Calculated properties

[r²SCAN] Heusler HfPd2Al (Fm-3m): density of states within about 0.2 eV of the Fermi level = 0.552 states/eV per atom, mean Fermi velocity = 4.969 10⁵ m/s
[r²SCAN] TaNbC2 (P-3m1): density of states within about 0.2 eV of the Fermi level = 0.387 states/eV per atom, mean Fermi velocity = 4.820 10⁵ m/s
[GGA-PBE] white tin (elemental tin): density of states within about 0.2 eV of the Fermi level = 0.499 states/eV per atom, mean Fermi velocity = 12.37 10⁵ m/s, energy relative to the diamond structure = 45.01 meV/atom
[GGA-PBE] palladium ditelluride (PdTe2) (P-3m1), external pressure of 0.5 GPa: density of states within about 0.2 eV of the Fermi level = 0.496 states/eV per atom, mean Fermi velocity = 6.366 10⁵ m/s
[LDA] cubic titanium(IV) carbide, external pressure of 6 GPa: density of states within about 0.2 eV of the Fermi level = 0.144 states/eV per atom
[GGA-PBE] MoAg (Pmma), lattice parameters set to MoIr values: density of states within about 0.2 eV of the Fermi level = 0.715 states/eV per atom, mean Fermi velocity = 4.473 10⁵ m/s
[r²SCAN] blue gold (AuIn2), +3% biaxial (111) strain at constant perpendicular cell length: density of states within about 0.2 eV of the Fermi level = 0.349 states/eV per atom, mean Fermi velocity = 11.64 10⁵ m/s, mean in-plane stress, positive in tension = 3.820 GPa
[GGA-PBE] B19 WIr, -0.75% (001) biaxial strain: density of states within about 0.2 eV of the Fermi level = 0.631 states/eV per atom, mean Fermi velocity = 5.666 10⁵ m/s, energy relative to the unstrained cell = 3.932 meV/atom, mean in-plane stress, positive in tension = -5.535 GPa
[r²SCAN] CsCl-type LaAg (Pm-3m): density of states within about 0.2 eV of the Fermi level = 0.857 states/eV per atom, mean Fermi velocity = 5.283 10⁵ m/s, Drude plasma energy (mean over directions) = 5.062 eV, resistivity times mean free path, ρλ (mean over directions) = 12.29 10⁻¹⁶ Ω m²
[PBE+SOC] rutile-type ruthenia: density of states within about 0.2 eV of the Fermi level = 0.556 states/eV per atom
[rSCAN] A15 Nb3Ga (Pm-3n): density of states within about 0.2 eV of the Fermi level = 1.436 states/eV per atom
[GGA-PBE] Ti (Fm-3m): density of states within about 0.2 eV of the Fermi level = 1.728 states/eV per atom, mean Fermi velocity = 3.375 10⁵ m/s, Drude plasma energy (mean over directions) = 5.758 eV, resistivity times mean free path, ρλ (mean over directions) = 5.490 10⁻¹⁶ Ω m² [experimental value: Ti (P63/mmc): plasma energy 2.52 eV (Drude fit by eye to infrared optical constants)]
[GGA-PBEsol] Hf2Ga (I4/mcm): density of states within about 0.2 eV of the Fermi level = 0.907 states/eV per atom, shear modulus (Hill average) = 67.95 GPa, Young's modulus (Hill average) = 173.2 GPa, elastic constant C11 = 190.2 GPa, elastic constant C12 = 95.18 GPa, elastic constant C13 = 93.61 GPa
[RPBE] TiWMoNi (F-43m): density of states within about 0.2 eV of the Fermi level = 1.253 states/eV per atom, mean Fermi velocity = 2.643 10⁵ m/s
[GGA-PBE] C15 SrRh2: density of states within about 0.2 eV of the Fermi level = 1.188 states/eV per atom
[GGA-PBE] TiNb2N3 (P-6m2): density of states within about 0.2 eV of the Fermi level = 0.417 states/eV per atom
[GGA-PBE] LaRuSi (P4/nmm): density of states within about 0.2 eV of the Fermi level = 0.707 states/eV per atom
[GGA-PBEsol] TaMoN2 (P-6m2), lattice parameters set to VMoN2 values: density of states within about 0.2 eV of the Fermi level = 0.333 states/eV per atom
[PBE+SOC] Pt2Ga3 (P-3m1), +1.5% biaxial (0001) strain at constant perpendicular cell length: density of states within about 0.2 eV of the Fermi level = 0.223 states/eV per atom
[vdW-DF2] ZrTaSi (Ima2): density of states within about 0.2 eV of the Fermi level = 0.584 states/eV per atom
[TPSS] SiPt (Pmma): density of states within about 0.2 eV of the Fermi level = 0.352 states/eV per atom
[r²SCAN] B1 scandium monoselenide, +1.5% [110] uniaxial strain, lateral dimensions fixed: density of states within about 0.2 eV of the Fermi level = 0.616 states/eV per atom, mean Fermi velocity = 6.475 10⁵ m/s, Drude plasma energy (mean over directions) = 5.898 eV, resistivity times mean free path, ρλ (mean over directions) = 9.762 10⁻¹⁶ Ω m², energy relative to the unstrained cell = 2.136 meV/atom, uniaxial stress, positive in tension = 2.135 GPa
[r²SCAN] Nb2CAs MAX phase (P63/mmc): density of states within about 0.2 eV of the Fermi level = 0.326 states/eV per atom
[WC] CoNiGe2 (P4/mmm): density of states within about 0.2 eV of the Fermi level = 0.709 states/eV per atom, mean Fermi velocity = 3.771 10⁵ m/s, spin polarisation near the Fermi level = -34.58 %, largest spin moment on one atom = 0.437 μB
[vdW-DF2] Pt7Sb (Fm-3m): density of states within about 0.2 eV of the Fermi level = 1.307 states/eV per atom
[r²SCAN] fluorite-type gold dialuminide, -1% (001) biaxial strain: density of states within about 0.2 eV of the Fermi level = 0.292 states/eV per atom, mean Fermi velocity = 11.12 10⁵ m/s, Drude plasma energy (mean over directions) = 7.770 eV, Drude plasma energy (in the basal plane) = 7.698 eV, Drude plasma energy (along c) = 7.913 eV, resistivity times mean free path, ρλ (mean over directions) = 10.05 10⁻¹⁶ Ω m²
[AM05] hcp elemental magnesium (P6_3/mmc): density of states within about 0.2 eV of the Fermi level = 0.411 states/eV per atom, mean Fermi velocity = 9.813 10⁵ m/s
[r²SCAN] AlB2-type yttrium diboride, external pressure of 12 GPa: density of states within about 0.2 eV of the Fermi level = 0.280 states/eV per atom, mean Fermi velocity = 6.582 10⁵ m/s
[r²SCAN] NbSiC2 (P3m1) (remark: doubtful: the average over energy may be far from the value at the Fermi level itself, and can even change the other way): density of states within about 0.2 eV of the Fermi level = 0.587 states/eV per atom
[r²SCAN] perovskite-type YRh3B (Pm-3m): density of states within about 0.2 eV of the Fermi level = 0.674 states/eV per atom
[GGA-PBE] B1 cadmium monoxide, external pressure of 6 GPa (remark: doubtful): density of states within about 0.2 eV of the Fermi level = 0.039 states/eV per atom
[GGA-PBEsol] tetragonal LaC2 (I4/mmm), at 4 GPa: density of states within about 0.2 eV of the Fermi level = 0.317 states/eV per atom, mean Fermi velocity = 7.605 10⁵ m/s, Drude plasma energy (mean over directions) = 5.920 eV, Drude plasma energy (in the basal plane) = 5.539 eV, Drude plasma energy (along c) = 6.617 eV, resistivity times mean free path, ρλ (mean over directions) = 11.92 10⁻¹⁶ Ω m²